Computed values

At the optB88-vdW level, B1 SrS (uniaxial strain ε = +2.4% along [111]) shows a hole conductivity effective mass (directional harmonic mean) of 0.535 m0, an energy difference ΔE with respect to the unstrained lattice of 3.532 meV per atom and a uniaxial stress (tension positive) of 1.737 GPa. According to HSE06@PBE, chalcopyrite MgGeAs$_{2}$ has a calculated bandgap energy of 1.39 eV. According to DFT (PBEsol), 4H-Ag has a V/N of 16.7 Å³ per atom. Experiment gives it a volume of 18.04 Å³/atom (diffraction). According to DFT-LDA, infinite-layer CaCuO$_{2}$ has a calculated bandgap energy of 0.00 eV. Measurements on it find a band gap of 1.5 eV. According to LDA (VWN), BaCuSF [P4/nmm] has a calculated bandgap energy of 1.46 eV. When it is measured, the band gap is 3.2 eV (P4/nmm, 298 K, bulk, undoped). According to PET-OMAD-S (machine-learned potential), α-Zr [P6$_{3}$/mmc] has a G$_{VRH}$ of 28.73 GPa, an E$_{Hill}$ of 77.69 GPa, a C$_{11}$ of 122.0 GPa, a C$_{12}$ of 66.41 GPa, a C$_{13}$ of 64.93 GPa and a C$_{33}$ of 155.7 GPa. Measurements on it find a shear modulus of 35.2 GPa (298 K), a Young's modulus of 96.5 GPa (tempered at 650 F), a C11 of 143.4 GPa (single crystal, ultrasonic), a C12 of 72.8 GPa (single crystal, ultrasonic), a C13 of 67 GPa (single crystal) and a C33 of 164.8 GPa (hcp, single crystal, 298 K). According to PET-MAD-S 1.6 (machine-learned potential), AgZnP [F-43m] (remark: without LO-TO splitting) has a highest-frequency Γ mode without LO–TO splitting of 176 cm^-1. According to GW (G₀W₀@PBE), B3 BeTe has a calculated bandgap energy of 2.82 eV. Experiment gives it a band gap of 2.8 eV. At the DFT (PBE) level, B$_{3}$N$_{2}$As [I-4m2] (-1.6% biaxial strain parallel to (001)) shows an energy difference ΔE with respect to the unstrained lattice of 7.564 meV per atom and a mean in-plane stress σ$_{∥}$ (positive = tensile) of -9.124 GPa. According to DFT (PBEsol), MgZn$_{2}$S$_{3}$ [P3m1] has an E$_{f}$ of -1.00 eV per atom. At the PET-OMAD-S (machine-learned potential) level, V [Im-3m] (at 3 GPa) shows a C$_{11}$ of 225.7 GPa, a C$_{12}$ of 144.0 GPa and a C$_{44}$ of -6.14 GPa. When V (bcc, Im-3m) at ambient pressure is measured, the C12 is 119 GPa. When V (cubic, Im-3m) at ambient pressure is measured, the C11 is 230.42 GPa (single crystal, 150 K) and the C44 is 43.15 GPa (single crystal, 300 K). According to DFT (PBEsol), cubic BAs [F-43m] (+1.2% biaxial strain parallel to (111)) has a V/N of 13.9 Å³ per atom. When unstrained BAs (F-43m) is measured, the volume is 13.63 Å³/atom (diffraction). According to DFT (PBEsol), ordered Cd$_{0.5}$Hg$_{0.5}$S [Cm] has a mass per unit volume of 6.221 g/cm^3, an average nearest-neighbour interatomic distance of 2.532 angstrom, an a of 15.29 angstrom, a unit-cell edge length b of 4.151 angstrom, a unit-cell parameter c of 7.170 angstrom and a cell angle beta (conventional cell) of 117.8 deg. At the r2SCAN meta-GGA level, TiTaW$_{2}$ [P4mm] shows a calculated bandgap energy of 0.00 eV. At the DFT-LDA level, L12 TiRh$_{3}$ shows a V/N of 13.5 Å³ per atom. As measured, it has a volume of 13.96 Å³/atom (diffraction). At the PET-OMAD-S (machine-learned potential) level, ScCuS$_{2}$ [P3m1] shows a C$_{44}$ of 32.83 GPa, a Poisson's ratio (Voigt–Reuss–Hill average) of 0.310, a polycrystalline longitudinal sound velocity of 5.954 km s⁻¹, a transverse elastic wave velocity in the polycrystal of 3.123 km s⁻¹ and a Debye temperature Θ$_{D}$ from the average sound velocity of 400.7 K.